Computed values

Within PBEsol, Na₆S₅O (P3) (uniaxially strained by +1% along [11̄00]) is found to have a volume per atom of 21.6 Å^3/atom.
cobalt (Fm3̄m) was studied in AM05, where its volume per atom equals 10.3 Å^3/atom. Measurements on Co (Fm-3m) find a volume of 11.17 Å³/atom (diffraction).